Computed values

Q: What does DFT (PBEsol) give for Ga2 Nb3 Zr3 (#25)?
A: The mean atomic volume is 18.3 Å³/atom.

Q: What does SevenNet-l3i5 (machine-learned potential) give for LaYGa2O6 (I-42m)?
A: The lowest ω_opt(Γ) (< 0 if imaginary) is -178.4 cm⁻¹.

Task: estimate the DFT (r2SCAN) result for nordenskiöldine (CaB2SnO6).
Answer: E_form -2.66 eV atom⁻¹

Task: estimate the DFT-LDA result for SrPbSnTiO6 (I-4) (+0.75% biaxial strain in the (100) plane).
Answer: unit cell dimension c 8.031 Å, calculated density 7.507 g/cm³, nearest-neighbor distance averaged over all atoms 2.080 Å, min. O–1NN distance 1.941 Å, longest O bond length in the first coordination shell 2.056 Å and strain component in the direction normal to (100) -0.636 %

Q: What does TASK give for O3-NaCoO2 (#166)?
A: The computed energy band gap is 1.75 eV.

Q: What does optB88-vdW give for LiAlSe2 (R-3m)?
A: The average electron effective mass is 0.41 m₀.

Task: estimate the SevenNet-l3i5 (machine-learned potential) result for Bi1 K1 O6 Ru2 (#44).
Answer: lowest ω_opt(Γ) (< 0 if imaginary) 41.97 cm⁻¹

Task: estimate the PET-MAD-S 1.6 (machine-learned potential) result for As5 Ga1 In6 Sb2 (#160).
Answer: K0 52 GPa

Task: estimate the DFT-LDA result for Li1 Nb1 O3 (#12) (remark: doubtful).
Answer: hole effective mass (harmonic mean over directions) 1.377 m₀

Task: estimate the SevenNet-l3i5 (machine-learned potential) result for Hf2Sn2S7Se (Cm).
Answer: K0 36 GPa

Q: What does PBE+D3(BJ) give for Bi2 Te3 (#166) (+0.75% biaxial strain in the (0001) plane)?
A: The a is 4.417 Å, the unit cell dimension c is 29.88 Å, the calculated density is 7.900 g/cm³, the nearest-neighbor distance averaged over all atoms is 3.109 Å, the min. Bi–1NN distance is 3.075 Å and the longest Bi bond length in the first coordination shell is 3.244 Å.
In experiments on unstrained Bi2 Te3 (rhombohedral tetradymite, R-3m), a = 4.387, c = 30.498 Å (hexagonal setting, powder X-ray diffraction). In experiments on unstrained Bi2 Te3 (rhombohedral, R-3m), the density is 7.7 g/cm³ (293 K).

Q: What does DFT (r2SCAN) give for L12 ScPt3?
A: The mean atomic volume is 15.8 Å³/atom.
Experimentally, it has a volume of 15.45 Å³/atom (diffraction).

Task: estimate the DFT-LDA result for N4 Ru2 Ti1 Zr1 (#65) (at 2 GPa).
Answer: magnetization M 0.00 μ_B/atom

Task: estimate the r²SCAN+rVV10 result for ferroelectric orthorhombic ZrO2 (-0.8% uniaxial strain along [001]) (remark: doubtful).
Answer: average electron effective mass 1.31 m₀

Task: estimate the WC result for In1 N2 Sc1 (#141).
Answer: average electron effective mass 0.21 m₀

Q: What does DFT-LDA give for Nb1 O4 W1 (#8)?
A: The mean density of states in a window of roughly ±0.2 eV centred on EF is 0.338 states/eV per atom.

Q: What does HSE06@PBE give for ferroelectric LiTaO3?
A: The computed energy band gap is 5.66 eV.
In the lab, it shows a band gap of 4.7 eV.

Task: estimate the DFT (PBEsol) result for Hf3 O8 Sn1 (#215).
Answer: static εr 34.3
In experiments on Hf3 O8 Sn1 (alloy, Pbcn), the static permittivity is 13 (dielectric measurement).

Task: estimate the WC result for C1 Cu2 N2 (#139) (remark: without LO-TO splitting).
Answer: maximum zone-center phonon frequency (no LO-TO splitting) 1961 cm⁻¹

Task: estimate the DFT (PBEsol) result for tetragonal perovskite SrZrO3.
Answer: relative total energy (Pnma phase taken as zero) 11.35 meV/atom

Q: What does PBE+U give for Al4 Au4 Gd2 La1 (#71)?
A: The a is 4.081 Å, the b-axis lattice constant is 4.548 Å and the unit cell dimension c is 26.26 Å.

Q: What does PET-MAD-S 1.6 (machine-learned potential) give for hcp Al (P63/mmc) (started as hcp)?
A: The elastic stiffness c44 is 17.24 GPa, the relative total energy (P63/mmc phase taken as zero) is 24.28 meV/atom, the isotropic Poisson ratio (VRH) is 0.343, the polycrystalline longitudinal sound velocity is 6.714 km/s, the polycrystalline transverse sound velocity is 3.280 km/s and the Debye temperature from elastic constants is 435.3 K.
When Al (Fm-3m) is measured, the Poisson's ratio is 0.34 (bulk), the longitudinal speed of sound is 6.38 km/s and the transverse speed of sound is 3.1 km/s (torsion wave in bar). When Al (phase not stated) is measured, the Debye temperature is 418 K (1 to 20 K, calorimetric).

Task: estimate the HSE06@PBE result for wurtzite BAs (#186).
Answer: computed energy band gap 1.81 eV
As measured, BAs (zincblende, F-43m) has a band gap of 1.82 eV.

Q: What does DFT (r2SCAN) give for As2 Be3 In1 P1 (#187)?
A: The E_form is -0.08 eV atom⁻¹.